DFT-LDA gives a (110)-oriented Heusler MnNi2Al surface (4.0 Å thick film) a mean density of states in a window of roughly ±0.2 eV centred on E_F of 0.717 states/eV per atom, a DOS spin polarization near E_F of -9.27 % and a maximum local spin moment of 3.731 μ_B. DFT (PBEsol) predicts that a neutral vacant F site (VF) (site 2 of 2) in orthorhombic rubidium tetrafluoroborate (Cmcm, No. 63) (supercell of 36 atoms) has a total spin moment m_s of the cell of 1 μ_B and a maximum local spin moment of 0.127 μ_B. DFT (PBEsol) predicts that Ba2HF3 (R3m) has an average electron effective mass of 1.59 m_e. DFT (PBE) predicts that Cd at the Au position (CdAu) in hexagonal LiAuSn (P63/mmc, No. 194) (8.33% Cd doping) has a mean density of states in a window of roughly ±0.4 eV centred on E_F of 0.271 states/eV per atom. EAM (force field) gives a (111)-oriented L1₂-ordered AgPt3 surface (9.1 Å thick film) a γ_surf of 1.86 J m-2. optB88-vdW gives the (010) surface of HfPtSi2 (Pmc21) (13.6 Å film) (remark: doubtful: it includes the strain energy of another functional's geometry) a γ_surf of 2.56 J m-2. DFT (PBE) predicts that ZrHf2TiN4 (Cm) has a formation energy from the elements of -1.86 eV/atom. HSE06@PBE gives a 2D form of rhombohedral Hf3S5Te (R3, No. 146) (2 monolayers) (remark: doubtful) an ionization potential (IP) of 6.11 eV. GLLB-SC gives a 2D form of monoclinic ordered MoS0.5Se1.5 (P21/m, No. 11) (2 monolayers) (remark: doubtful) an average electron effective mass of 1.10 m_e. DFT (PBE) gives a (110)-oriented thortveitite-type cadmium pyroarsenate surface (C2/m, No. 12) (5.5 Å thick film) an EA of 5.31 eV. optB88-vdW gives a neutral Sr vacancy in SrAu2O4 (I41/a) (28-atom cell, from the pure elements) (remark: doubtful: it includes the strain energy of another functional's geometry) a ΔE_f of 9.90 eV. DFT (PBE) predicts that a neutral H interstitial (H_{i}) in trigonal tungsten mononitride (P3m1, No. 156) (36-atom cell, N-rich growth conditions) (remark: doubtful: it includes the strain energy of another functional's geometry) has a ΔE_f of 0.01 eV. EAM (force field) predicts that Au2Cu5 (C2/m) (remark: doubtful: it relaxed to a cell whose proportions differ from the given one's by over 8%) has a lowest optical-branch frequency at the BZ center (negative for an imaginary mode) of 66.44 cm⁻¹. SevenNet-l3i5 (machine-learned potential) gives a neutral vacant Si site (VSi) in trigonal niobium disilicide (P3212, No. 153) (27-atom cell, Nb-rich growth conditions) a ΔE_f of 0.99 eV. HSEsol predicts that a 2D form of rhombohedral antimony sulfide (R-3m, No. 166) (3 monolayers) has an ionization potential (IP) of 5.84 eV. DFT (PBE) gives a (110)-oriented gallium phosphide surface (7.8 Å thick film) an ionization potential (IP) of 5.37 eV. As measured, it has an ionisation energy of 5.95 eV ((110) face). PBE+rVV10L gives a 2D form of monoclinic NbWS4 (Cm, No. 8) (1L nanosheet) a calculated band-gap energy of 0.00 eV. DFT (PBEsol) predicts that LaScSb (I4/mmm) has an a of 4.482 Å, a cell parameter along the c axis of 16.51 Å, a mass density of 6.120 g/cm^3, a ⟨d_NN⟩ of 3.111 Å and a closest atom–atom distance of 3.028 Å. DFT (PBE) predicts that tetragonal ordered Hf0.75Ti0.25O2 (I-42m, No. 121) has a formation energy from the elements of -3.43 eV/atom. PET-OMat-S (machine-learned potential) predicts that monoclinic Ag4AuBi (C2, No. 5) has a modulus of rigidity (Hill average) of 16.87 GPa, a VRH Young's modulus of 47.13 GPa, a maximum phonon frequency at Γ (simulation cell) of 131.3 cm⁻¹ and an alloy formation enthalpy from the R32 parent compounds Au5Bi and Ag5Bi of -20.91 meV per atom. DFT (PBE) gives a neutral vacant N site (VN) in titanium nitride (32-atom cell, N-rich growth conditions) a ΔE_f of 2.56 eV. DFT-LDA predicts that a neutral vacant N site (VN) (site 5 of 8) in monoclinic Sn2HfGeSi2N8 (Pm, No. 6) (supercell of 28 atoms) has a mean radial shift ⟨Δr⟩ of the defect's first neighbours (negative if inward) of -0.098 Å and a largest atomic shift in the host crystal of 0.277 Å. HSE06@PBE gives the (010) surface of SnGeS2 (Cm) (7.7 Å film) an ionization potential (IP) of 4.89 eV. DFT (PBE) predicts that a (11-20)-oriented hexagonal Mn2SbBi surface (P-6m2, No. 187) (4.2 Å thick film) has a work function of 4.32 eV. DFT (PBE) predicts that a neutral vacant Ti site (VTi) in orthorhombic TiTaSi4 (F222, No. 22) (supercell of 36 atoms) has a mean density of states in a window of roughly ±0.4 eV centred on E_F of 0.301 states/eV per atom. DFT (PBE) predicts that a (001)-oriented orthorhombic ZnSn2O5 surface (Cmcm, No. 63) (5.1 Å thick film) has an EA of 5.97 eV. revTPSS gives a 2D form of monoclinic ZrSnS4 (P2/m, No. 10) (2 monolayers) an EA of 6.35 eV. DFT (PBE) gives a (100)-oriented monoclinic ordered Sc0.6Al0.4N surface (C2/m, No. 12) (6.9 Å thick film) an ionization potential (IP) of 4.51 eV. DFT-LDA predicts that a neutral vacant Cd site (VCd) in rhombohedral ordered Cd0.5Zn0.5S (R3m, No. 160) (supercell of 28 atoms) (remark: doubtful) has a total spin moment m_s of the cell of 0.467 μ_B and a maximum local spin moment of 0.093 μ_B. HSE06 hybrid DFT gives a neutral Bi-on-Te antisite (6-fold site) in Bi4S3Te3 (P-1) (30-atom cell) (remark: doubtful) a total spin moment m_s of the cell of 0.001 μ_B and a maximum local spin moment of 0.000 μ_B. r2SCAN meta-GGA predicts that Si at the Sb position (SiSb) in half-Heusler ZrCoSb (1 of 8 replaced) (remark: doubtful) has a total spin moment m_s of the cell of 0.425 μ_B and a maximum local spin moment of 0.065 μ_B. PW91 predicts that TaMoS2Se2 (P-6m2) (under -3% of biaxial strain in the (0001) plane (on the ordered crystal's own axes)) (remark: doubtful) has a mean density of states in a window of roughly ±0.4 eV centred on E_F of 0.438 states/eV per atom.